Computed values

Q: What does RPBE give for 4H-germanium (+2.4% biaxial (0001) strain at constant perpendicular cell length)?
A: The computed Eg is 0.00 eV.

Q: What does GFN1-xTB (tight binding) give for Ge9Si5 (R3m) (+1.6% biaxial (0001) strain at constant perpendicular cell length)?
A: The strain energy is 6.292 meV atom⁻¹ and the mean biaxial stress (tension positive) is 2.554 GPa.

Q: What does PET-OMat-S (machine-learned potential) give for SrNaIn2 (Fm-3m) (uniaxial [110] strain of -1.6%) (remark: without LO-TO splitting)?
A: The top zone-centre optical mode is 147 cm⁻¹.

Q: What does SevenNet-l3i5 (machine-learned potential) give for NaLuPd6O8 (Pm-3)?
A: The heat of formation is -1.09 eV per atom.

Task: estimate the rVV10 result for ordered W0.5Mo0.5O3 (P2_1/m) ((001) biaxial strain, ε = +1%).
Answer: maximum first-shell Mo–neighbour separation r_max 2.170 Å and out-of-plane strain ε⊥ for the (001) orientation -1.457 %

Q: What does PBEsol give for AuAg3Sn4 (C2/m)?
A: The DOS near EF (about ±0.2 eV) is 0.359 states/eV per atom.

Q: What does PBE give for Ge8SiC (Imm2)?
A: The heat of formation is 0.27 eV per atom.

Q: What does PET-OMAD-S (machine-learned potential) give for HfTaC2 (R3m)?
A: The bulk elastic modulus is 190 GPa.

Q: What does HSE06@PBE give for edgarbaileyite (Hg6Si2O7) (uniaxial [100] strain of -1.6%)?
A: The computed Eg is 2.18 eV.

Q: What does PBE give for CoNi4Si10 (R-3m)?
A: The cell length a is 3.832 Å, the cell parameter along the c axis is 46.91 Å, the ρ is 4.799 g/cc, the average nearest-neighbor distance ⟨dNN⟩ is 2.327 Å, the shortest Ni–neighbor distance in the first coordination shell is 2.334 Å and the maximum first-shell Ni–neighbour separation r_max is 2.394 Å.

Task: estimate the GW (G0W0 from PBE) result for Ba2ScTaO6 (P4/mmm).
Answer: computed minimum direct band gap 2.575 eV
Experiment gives Ba2ScTaO6 (Fm-3m) a band gap of 4.66 eV (powder, diffuse reflectance).

Task: estimate the r2SCAN result for In2AlP2Sb (Imm2).
Answer: softest optical mode frequency at q = 0 (negative if unstable) 55.19 cm⁻¹

Q: What does PBEsol give for ordered Sc0.5Al1.5BN3 (P3m1)?
A: The computed minimum direct band gap is 3.025 eV.

Task: estimate the PET-OMat-S (machine-learned potential) result for ScAlN2 (R-3m) (+1% biaxial strain in the (11-20) plane) (remark: without LO-TO splitting).
Answer: top zone-centre optical mode 656 cm⁻¹

Q: What does PBE give for Al2PAs (R3m)?
A: The static dielectric constant κ is 11.0.

Q: What does PBEsol give for LiIn5Te8 (C2)?
A: The heat of formation is -0.35 eV per atom.

Q: What does PBEsol give for BaCdF2Cl2 (R-3m) (remark: doubtful)?
A: The mh* (harmonic average over directions) is 6.412 m0.

Q: What does PBE give for NbFeN2 (P-4m2) (remark: doubtful)?
A: The heat of formation is -0.43 eV per atom.

Task: estimate the HSE06 result for Na2LiSc3S6 (P2/m).
Answer: computed Eg 0.97 eV

Task: estimate the PBE result for TiWCo6 (P4/mmm) (+2.25% biaxial (001) strain at constant perpendicular cell length).
Answer: DOS near EF (about ±0.2 eV) 1.055 states/eV per atom and mean biaxial stress (tension positive) 11.04 GPa

Q: What does MS2 give for an isolated sheet of PbSnO2 (in-plane uniaxial ε = +1%, ⊥ shortest lattice translation)?
A: The mh* (harmonic average over directions) is 4.015 m0.

Q: What does WC give for Cr2WMoN4 (Pmm2)?
A: The net spin moment is 0.19 μ_B/atom.

Q: What does PBEsol give for ZrSi2C3 (P6_3mc)?
A: The me* is 0.49 m0.

Q: What does PBEsol give for Sc2In (P6_3/mmc) ((11-20) biaxial strain, ε = +0.5%)?
A: The DOS near EF (about ±0.2 eV) is 1.366 states/eV per atom, the strain energy is 0.452 meV atom⁻¹ and the mean biaxial stress (tension positive) is 0.647 GPa.